First-principles data

Compound; Space group; System; Functional; Remark; Magnetization M [Bohr magnetons per atom]; experiment
tetragonal Cl5 K2 Ni1; I4mm; cell parameters taken from Rb₂NiCl₅; DFT-LDA; -; 0.12; -
orthorhombic Ag1 Mn1 Te2 Tl1; F222; at 0.5 GPa; HSE; -; 0.00; -
Cr1 P1 S4; -; sheet; DFT-LDA; -; 0.50; -
trigonal Al1 Cu2 Fe1 O4; P3̄m1; +3% biaxial strain parallel to (101̄0), zero out-of-plane strain; GGA-PBEsol; -; 0.12; -
tetragonal Cu1 Fe2 Ru9; P4/mmm; +1.5% biaxial strain parallel to (001), zero out-of-plane strain; GGA-PBEsol; -; 0.10; -
L10 FeNi; -; -; r2SCAN-L; -; 1.65; Fe0.5Ni0.5 (alloy, Fm-3m): saturation moment per atom 1.65 μB (magnetisation)
hexagonal Ni3 O1; P6₃22; -; r²SCAN; -; 0.72; -
orthorhombic C3 Si2 V1; Cmc2₁; ordered, space group Cmc21, 44% unlike pairs; MN15-L; -; 0.17; -
orthorhombic Ge2 Ir1 U1; Immm; -; PBEsol+SOC; doubtful; 0.34; -
tetragonal Ce1 K1 O6 Ru2; P4/mmm; -; GGA-PBEsol; doubtful; 0.14; -
triclinic Se8 Sn2 Ta1 V1; P1̄; -; r²SCAN; -; 0.15; -
rhombohedral Ga1 O3 Ru1; R3̄; cell parameters taken from RuAlO₃; HSE; -; 0.20; -